Computed values

r2SCAN+D3(BJ)-ATM run on monoclinic LuSb2Te2Y3 (Cm) finished: volume = 28.8 Å³ per atom
r²SCAN run on rhombohedral CdO6Sn2Zn (R3) finished: volume = 11.9 Å³ per atom
HSE run on cubic Cd6HfO8 (Fm-3m) finished: volume = 13.8 Å³ per atom
GGA-PBEsol run on monoclinic Cl3IPbTl2 (Cm) finished: volume = 37.4 Å³ per atom
BLYP run on Ag2CdGeSe2Te2 (C2), -1% uniaxial strain along [010] finished: volume = 32.4 Å³ per atom
DFT-LDA run on monoclinic PbS (P21/m), at p = 1.5 GPa finished: volume = 25.9 Å³ per atom [lab value: PbS (Fm-3m) at ambient pressure: volume 26.06 Å³/atom (250 K, diffraction)]
r2SCAN+rVV10 run on tetragonal AlInNi2Pt2Ti2 (P-4m2), +1% [001] uniaxial strain finished: volume = 14.5 Å³ per atom
MS-PBEl run on hexagonal AuBa2P2Pd (P-6m2), at p = 6 GPa finished: volume = 23.3 Å³ per atom